CuAu-ordered GaAlAs₂ / PBE / average volume per atom 24 Å3/atom
epsilon-FeSi (space group P213), -2% biaxial strain in the (111) plane / LDA / elastic strain energy 14.64 meV per atom / average of the two in-plane principal stresses (tension taken as positive) -11.47 GPa
TiSn₂SiO₈ (space group P3m1), at 2 GPa / HSEsol / calculated band-gap energy 5.0 eV
Ag₅CuIn₂ (space group Pmm2), +1.8% shear, axes [100] and [001] / SevenNet-0 (machine-learned potential) / elastic strain energy 0.180 meV per atom / shear stress τ 0.178 GPa
In₃GaP₄ (space group R3m), -2.4% biaxial strain parallel to (0001) / PBEsol / calculated minimum direct energy gap 0.565 eV; vs experiment: In0.75Ga0.25P (P63mc): band gap = 1.6 eV (nanostructure, 10 K, photoluminescence assigned to band-to-band emission)
Ge9Si (space group R3m) / LDA / average volume per atom 22 Å3/atom
TiSi₃O₈ (space group P3), at 1.5 GPa / LDA / calculated band-gap energy 4.2 eV
BaSrHfTiO₆ (space group F4̄3m) / PBE / calculated minimum direct energy gap 2.482 eV
RuPd₂Ni₃Si₃ (space group Amm2) / SevenNet-l3i5 (machine-learned potential) / lowest ω_opt(Γ) (< 0 if imaginary) 94.18 cm^-1
iron platinum (space group Pm3̄m) / PBEsol (remark: not the ground state) / length of lattice vector a 3.012 angstrom / crystal density 15.25 g/cm^3 / average nearest-neighbor distance ⟨dNN⟩ 2.608 angstrom / minimum Pt–neighbor distance d_min 2.608 angstrom; vs experiment: FePt (P4/mmm): density = 15.5 g/cm³ (equiatomic permanent-magnet alloy)
EuCo₂Si₂ (space group I4/mmm), -1% biaxial strain parallel to (001) / PBE (remark: doubtful) / density of states within about 0.2 eV of the Fermi energy 0.972 states/eV per atom / spin polarization P close to the Fermi level 50.81 %
SrCaZrCrO6 (space group Pmmm) / LDA / density of states within about 0.2 eV of the Fermi energy 0.342 states/eV per atom / spin polarization P close to the Fermi level 100 % / maximum spin magnetic moment on a single atom 1.735 μ_B